## Si3GeSn2 (space group I-4m2), (001) biaxial strain, ε = +2%
PBEsol+SOC results
volume: 25.8 Å3/atom

## Sr2CuO3 (space group Immm), +1.2% biaxial strain in the (001) plane
SevenNet-0 (machine-learned potential) results
volume: 15.1 Å3/atom
experimental value: unstrained Sr2CuO3 (Immm): volume = 14.54 Å³/atom (diffraction)